| Crystal | Symmetry | System | Functional | Remark | Result | expt. |
|---|---|---|---|---|---|---|
| ordered Ge$_{0.75}$Si$_{0.25}$ | P$\bar{4}$m2 | - | GFN1-xTB (tight binding) | - | volume 23.7 Å³/atom | - |
| In$_{3}$Sb$_{2}$As | C222$_{1}$ | - | LDA | - | energy relative to the I-4m2 order -6.501 meV/atom | - |
| B$_{2}$AsSb | P3m1 | - | PBEsol | - | volume 15.8 Å³/atom | - |
| scandium aluminate | R32 | - | PBE | doubtful | hole mass (harmonic mean over directions) 1.797 m_e | - |
| WVAs2Cl2 | P-6m2 | at 6 GPa | vdW-DF-cx | - | density of states within about 0.2 eV of the Fermi level 0.589 states/eV per atom | - |
| Bi$_{2}$MgSnO$_{6}$ | P4/mmm | - | HSE06@PBE | - | computed band gap 1.83 eV | - |
| W$_{3}$Co$_{3}$SnGeSi$_{2}$ | Pm | - | PET-OMat-S (machine-learned potential) | - | bulk modulus 184 GPa | - |
| Cd3S2Te | I-4m2 | - | Stillinger-Weber (force field) | - | elastic constant C44 36.02 GPa; Poisson's ratio (Hill average) 0.261; longitudinal speed of sound in a polycrystal 4.199 km/s; transverse speed of sound in a polycrystal 2.388 km/s; elastic Debye temperature 261.5 K | - |
| LaBiAl2O6 | P4/nbm | - | PBEsol | - | mean electron effective mass 0.58 m_e | - |
| vanadium monoboride | Fm$\bar{3}$m | -1.5% axial strain in the [110] direction | PET-OMat-S (machine-learned potential) | - | energy relative to the unstrained cell 1.884 meV/atom; uniaxial stress, positive in tension -4.276 GPa | - |
| zinc orthostannate | Fd$\bar{3}$m | lattice parameters set to Cd$_{2}$SnO$_{4}$ values | r²SCAN | - | elastic constant C11 36.72 GPa; elastic constant C12 78.36 GPa; elastic constant C44 72.57 GPa | - |
| ordered AlIn$_{0.5}$Ga$_{0.5}$O$_{3}$ | R3 | - | HSE06@PBE | - | computed smallest direct gap 4.798 eV | - |
| VMnC | I-4m2 | - | PET-OMat-S (machine-learned potential) | - | bulk modulus 125 GPa | - |
| wurtzite SiGe | P63mc | -2.4% uniaxial strain along [11-20] | PBE0 | - | computed band gap 1.40 eV | Si0.5Ge0.5 (alloy, amorphous): optical gap = 1.45 eV (film, hydrogenated a-Si,Ge:H, about 50 at.% Ge, glow discharge, Tauc plot) |
| MnPt3O8 | C2/m | +1.5% biaxial strain in the (001) plane | PBE | - | lattice constant a 9.083 Å; lattice constant b 6.321 Å; lattice constant c 4.519 Å; density 9.832 g/cm³; mean distance to the nearest neighbour 1.970 Å; shortest distance from Pt to its first shell of neighbours 2.008 Å | - |
| GeSi7C8 | P3m1 | - | HSE06@PBE | - | computed smallest direct gap 4.315 eV | - |
| WC-type tantalum carbide | - | - | PBE | - | volume 11.5 Å³/atom | TaC (Fm-3m): volume = 11.04 Å³/atom (diffraction) |
| LaLuAl$_{2}$O$_{6}$ | I$\bar{4}$2m | - | r²SCAN+rVV10 | - | computed band gap 4.37 eV | - |
| SnSiTe | P4/nmm | - | PBE+D3(BJ) | - | density of states within about 0.2 eV of the Fermi level 0.422 states/eV per atom | - |
| ordered Ga$_{0.75}$Al$_{0.25}$N | Pm | - | r²SCAN+D3(BJ) | - | volume 11.0 Å³/atom | - |
| LaLuTa$_{2}$S$_{8}$ | Cm | - | r²SCAN+rVV10 | - | mean electron effective mass 0.43 m_e | - |
| LiCo$_{2}$GaO$_{4}$ | C2/m | pressurized to 8 GPa | r²SCAN+SOC | doubtful | density of states within about 0.2 eV of the Fermi level 0.103 states/eV per atom | - |
| HfZr$_{2}$GeO$_{8}$ | Pm | - | HSE06 | - | computed band gap 5.48 eV | - |
| LiIrAl$_{2}$ | Fm$\bar{3}$m | - | PBE | - | density of states within about 0.2 eV of the Fermi level 0.391 states/eV per atom; mean Fermi velocity 7.796 10⁵ m/s | - |
| Ti3Pb3S2O2 | C2 | - | PBE | - | mean distance from the Pb site to its first shell of neighbours 3.079 Å | - |
| Ag$_{2}$I$_{3}$ | R$\bar{3}$c | pressurized to 8 GPa | PBE | - | density of states within about 0.2 eV of the Fermi level 0.805 states/eV per atom | - |
| InAlAsN | Pmm2 | +1.5% isotropic strain within the (001) plane | PBE | doubtful: the k-mesh, or the interpolation on it, may be too coarse | density of states within about 0.2 eV of the Fermi level 0.269 states/eV per atom | - |
| Ru$_{5}$Ir | R32 | - | PBEsol | - | volume 13.4 Å³/atom | - |
| indium disilicate | C2/m | pressurized to 6 GPa | PBEsol | - | mean electron effective mass 0.36 m_e | - |
| W3MoO12 | I4mm | - | LAK | doubtful | hole mass (harmonic mean over directions) 1.621 m_e | - |
| PtNi$_{2}$Sn | Fm$\bar{3}$m | - | PBE | - | formation energy -0.23 eV/atom | - |
| W$_{2}$Co$_{2}$CS | Pmn2$_{1}$ | - | PW91 | doubtful: it includes the strain energy of another functional's geometry | formation energy 0.14 eV/atom | - |